Calculated properties

- SrCdF4 [#166]: GW (G₀W₀@PBEsol) calculated direct gap E_g,dir 7.514 eV
- Ba2ZrSnO6 [#123]: r²SCAN calculated direct gap E_g,dir 2.916 eV [expt.: BaZr0.5Sn0.5O3 (alloy, Pm-3m): band gap 4.2 eV (UV-vis diffuse reflectance at room temperature)]
- Sc2O2Te [#139]: PBE0 calculated direct gap E_g,dir 3.179 eV
- ordered Sn0.5Si0.5C [#115], +2.4% biaxial (001) strain at constant perpendicular cell length: GLLB-SC calculated direct gap E_g,dir 2.820 eV
- CsTlF2 [P4/mmm]: revPBE calculated direct gap E_g,dir 3.539 eV
- zinc-blende AlP [F-43m], +1.6% biaxial strain in the (111) plane: GW (G₀W₀@PBE) calculated direct gap E_g,dir 3.586 eV [expt.: unstrained AlP (F-43m): smallest direct gap 3.62 eV]
- YInGa2O6 [#8], uniaxially strained by +2.4% along [100]: HSE06@PBE calculated direct gap E_g,dir 3.444 eV
- Hf2SnSiO8 [#6]: HSE06@PBE calculated direct gap E_g,dir 4.659 eV